Calculated properties

| compound | space group | system | functional | result | experiment |
|---|---|---|---|---|---|
| Hf2Fe3Ir | P63/mmc, no. 194 | - | phonons alone in PBEsol, with the spins held in order, at 300 K | electron MFP for e-ph scattering ℓe-ph(300 K) 2.4 nm; intrinsic (phonon-limited) resistivity ρ at room temperature 69.94 micro-ohm cm | - |
| Ti4CuO2 (10-17) surface | R-3m, no. 166 | - | DFT-r2SCAN | work function φ 3.52 eV | - |
| Mn5Fe2 | C2/c, no. 15 | - | r2SCAN+DMFT at 600 K with a fixed double counting, paramagnetic, with an assumed rate for phonons | electrical resistivity at 600 K from dynamical mean-field theory 100 micro-ohm cm; thermopower S (DMFT, PM phase, 600 K) 0.0 μV/K | - |
| rubidium difluorophosphate (001) surface | Pnma, no. 62 | - | DFT-PBEsol | surface energy γ 0.09 J m-2 | - |
| Y4Co3Cu | Pmm2, no. 25 | - | DFT-PBEsol | G-modulus 25 GPa; elastic modulus 69 GPa | - |
| Zr2Fe2Ni5 (20-1) surface | C2/m, no. 12 | - | DFT-r2SCAN | work function φ 3.97 eV | - |
| YNi5B2 (130) surface | Immm, no. 71 | spin-paired calculation | DFT-r2SCAN | work function φ 4.09 eV | - |
| La3GdO | Pm-3m, no. 221 | - | DFT-r2SCAN | calculated density 6.94 g/cm3; cohesive energy Ec 4.96 eV/atom; electronic density of states at the Fermi level N(EF) 0.79 per eV per atom | - |
| AgCuAl2Te4 | I-4, no. 82 | - | DFT-HSE06 | calculated band-gap energy 2.08 eV | - |
| aluminum tantalate | C2/m, no. 12 | - | DFT-HSE06 | calculated direct band gap 6.08 eV | - |
| Al(NO3)3·6H2O | C2/c | - | DFT-HSE06 | magnetization M 0.00 μB/atom | - |
| triclinic CaSi2O5 | - | - | DFT-r2SCAN | calculated density 3.55 g/cm3; decomposition energy (negative if stable) 62 meV/atom; cohesive energy Ec 6.32 eV/atom | - |
| ScHf3 (21-31) surface | P63/mmc, no. 194 | - | DFT-r2SCAN | work function φ 3.38 eV | - |
| wurtzite magnesium telluride | P63mc, no. 186 | - | HSEsol | calculated band-gap energy 3.28 eV | band gap = 3.49 eV (β, wurtzite, direct) |
| CaCo3V4O12 | Im-3 | - | DFT-r2SCAN | calculated density 5.18 g/cm3; decomposition energy (negative if stable) 63 meV/atom; cohesive energy Ec 5.71 eV/atom; electronic density of states at the Fermi level N(EF) 0.09 per eV per atom | - |
| yttrium tantalate | I41/amd, no. 141 | - | DD-r2SCANH with spin-orbit coupling | calculated band-gap energy 7.29 eV | YTaO4 (phase not stated): optical gap = 5.0 eV (luminescence excitation spectrum) |
| Ba3Ta4O12 (211) surface | Im-3m, no. 229 | - | DFT-PBEsol | surface energy γ 1.38 J m-2 | - |
| YInSe3 | Pnma, no. 62 | - | DFT-r2SCAN | electronic part of the relative permittivity (εel) 9.91 | - |
| Ba2GeTe2Se2 (11-2) surface | P21/m, no. 11 | - | r2SCAN+rVV10 | surface energy γ 0.41 J m-2 | - |
| chalcopyrite CuBS2 | - | - | G0W0 from r2SCAN, before the exciton | calculated G₀W₀ quasiparticle gap (excitonic effects neglected) 2.56 eV | - |
| chalcopyrite ZnSiAs2 | I-42d | - | perturbation theory (r2SCAN) | high-frequency dielectric constant used as input to AMSET 11.0 | - |
| Ga4GeSb2Te | I-42m, no. 121 | - | r2SCAN+rVV10 | lattice thermal conductivity κa at room temperature from r2SCAN BTE calculations 14.02 W/mK; lattice thermal conductivity along the b axis at room temperature (BTE, r2SCAN) 14.02 W/mK; lattice contribution to the c-axis thermal conductivity at room temperature from Boltzmann transport theory at the r2SCAN level 12.33 W/mK; Λ50 at room temperature (phonon BTE, r2SCAN) 120.6 nm; direction-averaged phonon thermal conductivity of the isotopically pure crystal at room temperature from the Boltzmann transport equation with r2SCAN 13.75 W/mK; fractional four-phonon contribution to the inverse lifetime of heat-carrying phonons at room temperature from Boltzmann transport theory at the r2SCAN level 11.5 % | - |
| MnNi5 | Cmmm, no. 65 | transition: Curie | r2SCAN linear response, Monte Carlo | Curie point from linear-response theory 1243 K | - |
| scheelite-type strontium molybdate | - | - | DFT-r2SCAN | lattice thermal conductivity κa at room temperature from r2SCAN BTE calculations 3.88 W/mK; lattice thermal conductivity along the b axis at room temperature (BTE, r2SCAN) 3.88 W/mK; lattice contribution to the c-axis thermal conductivity at room temperature from Boltzmann transport theory at the r2SCAN level 3.32 W/mK; Λ50 at room temperature (phonon BTE, r2SCAN) 16.6 nm; direction-averaged phonon thermal conductivity of the isotopically pure crystal at room temperature from the Boltzmann transport equation with r2SCAN 3.74 W/mK; fractional four-phonon contribution to the inverse lifetime of heat-carrying phonons at room temperature from Boltzmann transport theory at the r2SCAN level 7.7 % | thermal conductivity = 4.04 W/(m K) (in the basal plane, 295 K, quoted from Flournoy and Brixner 1965), thermal conductivity = 4.2 W/(m K) (tetragonal, single crystal, along c, 300 K) |